{"compound": "MgZnO2", "space_group": "Cm", "system": "-1% uniaxial strain along [100]", "method": "GGA-PBEsol", "maximum first-shell bond length around oxygen [Å]": 1.994, "average strain perpendicular to the loading direction [%]": 0.326}
{"compound": "ScAlN2", "space_group": "P3m1", "system": "under an applied pressure of 3 GPa", "method": "PET-MAD-S 1.6 (machine-learned potential)", "mean atomic volume [Å³/atom]": 12}
{"compound": "KLaRu2O6", "space_group": "P4/mmm", "method": "GGA-PBEsol", "remark": "doubtful", "electron spin polarization in an energy window around EF [%]": 10.44, "maximum site-projected spin moment [Bohr magnetons]": 0.186}
{"compound": "hexagonal Na3Sb", "space_group": "P63/mmc", "system": "at 1.5 GPa", "experimental value": "Na3Sb (P63/mmc) at ambient pressure: volume = 29.48 Å³/atom (diffraction)", "method": "r²SCAN", "mean atomic volume [Å³/atom]": 27}
{"compound": "Ba3SrNb2O9", "space_group": "P-3m1", "method": "GGA-PBEsol", "ρ [g/cm3]": 5.928, "average nearest-neighbor distance ⟨dNN⟩ [Å]": 2.157, "lattice parameter along the a axis [Å]": 5.899, "length of lattice vector c [Å]": 7.711, "avg. NN distance at the Nb site (6 neighbors) [Å]": 2.014}
{"compound": "Ag3Cu3SnBi", "space_group": "Pmm2", "method": "GGA-PBE", "enthalpy of formation [eV atom⁻¹]": 0.1}
{"compound": "Fe8CoNi3", "space_group": "P-3m1", "method": "GGA-PBEsol", "enthalpy of formation [eV atom⁻¹]": 0.1}
{"compound": "In4AlGaS6", "system": "two-dimensional crystal", "method": "GGA-PBE", "remark": "doubtful: it includes the strain energy of another functional's geometry", "enthalpy of formation [eV atom⁻¹]": -0.6}
{"compound": "Ag7In3", "space_group": "P3m1", "system": "-2.25% equibiaxial strain in (0001), other strain components zero", "method": "r2SCAN+rVV10", "computed VBM–CBM gap [eV]": 0.0}
{"compound": "Ti4TaC2N3", "space_group": "R3m", "method": "PET-MAD-S 1.6 (machine-learned potential)", "remark": "without LO-TO splitting", "top zone-centre optical mode [1/cm]": 645}
{"compound": "Na2BaNI", "space_group": "P4/mmm", "method": "r²SCAN", "electronic DOS in a window of about ±0.2 eV centered on the Fermi energy [states/eV per atom]": 0.296}
{"compound": "Zn3SSe2", "space_group": "I-4m2", "system": "-1% [001] uniaxial strain", "method": "MACE-MPA-0 (machine-learned potential)", "energy relative to the unstrained structure [meV atom⁻¹]": 0.311, "uniaxial normal stress (compression negative) [GPa]": -0.438}
{"compound": "GaS", "system": "two-dimensional crystal", "method": "r²SCAN", "E_vac − E_CBM [eV]": 3.6}
{"compound": "InGaAlAs3", "space_group": "P3m1", "method": "GFN1-xTB (tight binding)", "mean atomic volume [Å³/atom]": 24}
{"compound": "rock-salt ScN", "space_group": "Fm-3m", "experimental value": "volume = 10.94 Å³/atom (diffraction)", "method": "optB88-vdW", "mean atomic volume [Å³/atom]": 11}
{"compound": "InGaS2", "space_group": "P-6m2", "method": "PBE+D3", "mean atomic volume [Å³/atom]": 24}
{"compound": "rock-salt AlP", "space_group": "Fm-3m", "method": "GGA-PBEsol", "mean atomic volume [Å³/atom]": 16}
{"compound": "In2Au2O3Te3", "space_group": "C2", "method": "RPBE", "remark": "doubtful: it includes the strain energy of another functional's geometry", "enthalpy of formation [eV atom⁻¹]": -0.4}
{"compound": "Hf2GeSiO8", "space_group": "I-4", "method": "LDA", "remark": "doubtful: it includes the strain energy of another functional's geometry", "enthalpy of formation [eV atom⁻¹]": -3.3}
{"compound": "Hf3ZrO8", "space_group": "Pmm2", "method": "HSE06@PBE", "computed VBM–CBM gap [eV]": 6.4}
{"compound": "Mg3Zn2CdS3Se3", "space_group": "P31m", "system": "-1.2% [0001] uniaxial strain", "method": "GGA-PBEsol", "lowest ω_opt(Γ) (< 0 if imaginary) [1/cm]": 60.41, "direction-averaged optical dielectric constant": 5.590, "directionally averaged long-wavelength refractive index": 2.364}
{"compound": "Mg3SeTe2", "space_group": "P3m1", "method": "r²SCAN", "electron effective mass [m₀]": 0.24}
{"compound": "Ba2AgAuBi2", "space_group": "P-6m2", "system": "-2% [0001] uniaxial strain", "method": "PET-OMat-S (machine-learned potential)", "mean atomic volume [Å³/atom]": 34}
{"compound": "SbO2", "space_group": "Fm-3m", "experimental value": "Sb2O4 (orthorhombic, Pna21): formation enthalpy = -908 kJ/mol", "method": "SCAN", "remark": "doubtful: it includes the strain energy of another functional's geometry", "enthalpy of formation [eV atom⁻¹]": -1.0}